monoclinic La1 S3 Tm1 [P2_1/m] by HSE06 (remark: 4f levels left out) -> theoretical band gap Eg 1.48 eV [experiment: La1 S3 Tm1 (Pnma): band gap = 1.6 eV (diffuse reflectance)]
tetragonal F6 Li2 Tc1 [P4_2/mnm] by r²SCAN -> theoretical band gap Eg 2.73 eV